According to PET-OMAD-S+D3(BJ) (machine-learned potential), the lithium titanium chloride Li2TiCl6 in P-31m, #162 has a volume of 20 Å³/atom.
According to r2SCAN meta-GGA, the uranium cobalt silicide UCo2Si2 in Fmmm, #69 (remark: doubtful) has a volume of 15 Å³/atom.
At the PET-OMat-S+D3(BJ) (machine-learned potential) level, SnCl2F in I4/mmm, #139 (pressure: 4 GPa) shows a volume of 27 Å³/atom.
At the r2SCAN meta-GGA level, intermetallic LiNbOsSn in F-43m, #216 shows a mean electron effective mass of 0.38 m_e.
At the HSE12 level, the thallium copper selenide TlCuSe in P6_3/mmc, #194 (lattice parameters set to KCuSe values) shows a theoretical smallest direct gap of 1.058 eV and a median energy of the optical transitions of 4.129 eV.
According to r2SCAN meta-GGA, CaGe2P2 in R-3m, #166 (-0.8% isotropic strain within the (0001) plane) has a lattice constant a of 3.790 Å, a lattice constant c of 24.70 Å, a density of 4.009 g/cm³, a mean distance to the nearest neighbour of 2.567 Å, a shortest distance from Ca to its first shell of neighbours of 2.902 Å and a longest distance from Ca to its first shell of neighbours of 2.902 Å.
According to r2SCAN meta-GGA, Au8Zn2Al in C2/m (-3% biaxial strain in the (100) plane, other dimensions held) has a density of states within about 0.4 eV of the Fermi level of 0.250 states/eV per atom and a mean in-plane stress, positive in tension of -10.64 GPa.
According to LMBJ, the yttrium scandium gallium nitride Y2ScGaN4 in Cmmm, #65 has a mean electron effective mass of 0.40 m_e.
At the r²SCAN+rVV10 level, intermetallic Mo5Rh3Ni2 in Cm, #8 (pressure: 10 GPa) shows a volume of 13 Å³/atom.
According to SCAN, the palladium platinum silicide PdPtSi in P4/nmm, #129 has a density of states within about 0.2 eV of the Fermi level of 0.271 states/eV per atom.
According to Stillinger-Weber (force field), ordered CdSe0.5Te0.5 in R3m, #160 has a bulk modulus of 47 GPa.
According to r2SCAN meta-GGA, ordered HfTe0.75Se1.25 in Pm, #6 has a formation energy of -1.3 eV/atom.
At the HSE06 hybrid DFT level, Cu2TeSe6 in P-31m (remark: doubtful) shows a density of states within about 0.2 eV of the Fermi level of 0.517 states/eV per atom.
According to r2SCAN meta-GGA, W3Mo2 in Fmmm (+0.75% uniaxial strain along [001]) (remark: doubtful) has an energy relative to the unstrained cell of 1.013 meV/atom.
At the r2SCAN meta-GGA level, the silver gallium selenide AgGaSe2 in Ama2, #40 shows a volume of 25 Å³/atom. In experiments on AgGaSe2 (I-42d), the volume is 24.42 Å³/atom (diffraction).
According to EV93, NbSi4C5 in R3m, #160 has a theoretical band gap of 0.0 eV.